| Compound | Space group | Case | experimental value | Functional | Result |
|---|---|---|---|---|---|
| Ga4BN2As3 | R3m | - | - | r²SCAN | mass per unit volume 5.313 g/cm³; avg. NN distance r_NN 2.095 Å; lattice constant a 3.636 Å; c-axis lattice parameter 44.43 Å; average As-site bond length (first coordination sphere) 2.326 Å |
| EuPtGe₃ | I4mm | under +1.5% shear between [100] and [001] | - | PBEsol | electronic DOS in a window of about ±0.2 eV centered on the Fermi energy 0.788 states/eV per atom; spin polarization P close to the Fermi level 59.09 %; largest atomic spin magnetic moment 6.517 μB; E_strain 0.516 meV atom⁻¹; τ_shear 0.553 GPa |
| CrCo | P-6m2 | - | - | PBEsol | mean atomic volume 10.6 Å³/atom |
| ThMn₂Si₂ | I4/mmm | parallel spins | - | HSE06 | computed band gap 0.00 eV |
| Lu4InGaN2 | P-6m2 | - | - | MS0 | computed band gap 0.00 eV |
| Co₃AgCu₂ | P3m1 | - | - | EAM (force field) | stiffness matrix element C44 38.91 GPa; Voigt-Reuss-Hill Poisson ratio ν_VRH 0.358; v_L (polycrystal) 4.688 km s⁻¹; transverse wave speed c_T in a polycrystalline solid 2.207 km s⁻¹; Debye temperature (elastic) 318.1 K |
| calcium metastannate | I4/mcm | - | CaSnO3 (Pm-3m): volume 10.97 Å³/atom (diffraction) | PBEsol | mean atomic volume 12.5 Å³/atom |
| TiVCSi | P3̄m1 | [0001] axis strained uniaxially by -1.6% | - | HSE12s | computed band gap 0.00 eV |
| hexagonal lanthanum oxysulphide | - | - | volume 19.70 Å³/atom (diffraction) | LDA | mean atomic volume 19.0 Å³/atom |
| Nb₂Co₃Al | P4/mmm | - | - | r²SCAN | mean atomic volume 13.0 Å³/atom |
| AgTlMnTe₂ | F222 | under an applied pressure of 2 GPa | - | HSE06 | computed band gap 1.41 eV |
| lanthanum copper oxide | Cmce | [010] axis strained uniaxially by +3% | - | vdW-DF | electronic DOS in a window of about ±0.4 eV centered on the Fermi energy 0.139 states/eV per atom |